## ordered LiCl0.75Br0.25 (Cmmm), -1% uniaxial strain along [100]
revPBE results
remark: without LO-TO splitting
highest zone-center phonon: 379 cm⁻¹

## AgSrOF (P4/nmm), at 4 GPa
PET-OMat-S (machine-learned potential) results
remark: without LO-TO splitting
highest zone-center phonon: 383 cm⁻¹

## Ni2CoFe2 (I4mm)
MACE-MPA-0 (machine-learned potential) results
remark: without LO-TO splitting
highest zone-center phonon: 241 cm⁻¹

## WAs (I4_1md)
LDA results
remark: without LO-TO splitting
highest zone-center phonon: 284 cm⁻¹

## α-MoB2 (P6/mmm), +0.75% shear strain between [0001] and [11-20]
r²SCAN results
remark: doubtful: differences from other cells or methods may come from unequal k-meshes, smearings or other settings; without LO-TO splitting
highest zone-center phonon: 849 cm⁻¹

## InBN2 (I-42d)
PET-OMAD-S (machine-learned potential) results
remark: without LO-TO splitting
highest zone-center phonon: 815 cm⁻¹

## ScMg4Na (F-43m)
SevenNet-0 (machine-learned potential) results
remark: without LO-TO splitting
highest zone-center phonon: 275 cm⁻¹

## Nb2Si2Ge3C (Fmm2)
PET-OMat-S (machine-learned potential) results
remark: without LO-TO splitting
highest zone-center phonon: 743 cm⁻¹

## Mo3InTe3 (P63/m), +2% uniaxial strain along [11-20]
GGA-PBE results
remark: without LO-TO splitting
highest zone-center phonon: 268 cm⁻¹

## tetragonal rutile SnO2, +1% biaxial strain in the (001) plane
GGA-PBEsol results
remark: without LO-TO splitting
highest zone-center phonon: 720 cm⁻¹
experimental value: unstrained SnO2 (rutile (cassiterite), P42/mnm): highest zone-centre phonon 773 cm⁻¹ (Raman)

## rock-salt TiC (Fm-3m)
GGA-PBE results
remark: without LO-TO splitting
highest zone-center phonon: 512 cm⁻¹

## FeLa2SrO6 (R-3)
PET-OMat-S (machine-learned potential) results
remark: without LO-TO splitting
highest zone-center phonon: 490 cm⁻¹